First-principles data

crystal	space group	case	measured	method	remark	static dielectric constant
K2 O6 Rb2 S1 Se1	P3m1	-	-	PBEsol	-	9
Zn2SnSiN4	I-4	-2% biaxial strain in the (001) plane	-	PBEsol	-	11
CsRbK2Zn2O4	Amm2	-	-	PBEsol	-	9
SrAuO2	C2/m	-	-	r²SCAN+D4	-	14
Br1 H1 O1 Sr1	P63mc	-	-	PBEsol	-	7
zinc scandium indium oxide (Zn2ScIn3O8)	R-3m	-	-	r²SCAN+D3(BJ)-ATM	-	12
ordered Ga0.25Al0.125In0.625N	P1	-	-	r2SCAN	doubtful	12
B1 C4 Cu1 N4	P-43m	-2.4% biaxial strain parallel to (001), zero out-of-plane strain	-	r2SCAN	-	3
As1 I1 Zn2	I-42d	-	-	r²SCAN+D3(BJ)	-	12
ordered Mg0.4Cd0.6S	R3m	(0001)-plane biaxial strain: +1.5%	-	r2SCAN	-	8
strontium aluminum phosphide (Sr3Al2P4)	C2/c	-	-	PBEsol	doubtful	17
MgLu2GeO6	R3	-2.4% biaxial strain in the (0001) plane	-	r2SCAN	-	12
Bi1 O4 Sb1	Cm	-	Bi1 O4 Sb1 (C2/c): static permittivity = 20.1 (powder, dielectric measurement at 1 MHz)	r²SCAN+D3(BJ)	-	15
lead tin oxide (PbSnO3)	R-3	under 9 GPa	PbSnO3 (phase not stated) at ambient pressure: static permittivity = 12 (ceramic, 293 K, at 1 MHz, high dielectric loss)	r2SCAN	-	14
La1 Lu1 O6 Si1 Zn1	R3	-	-	PBEsol	-	21
Cd1 O6 Se1 Sn1	P312	-	-	PBEsol	doubtful	13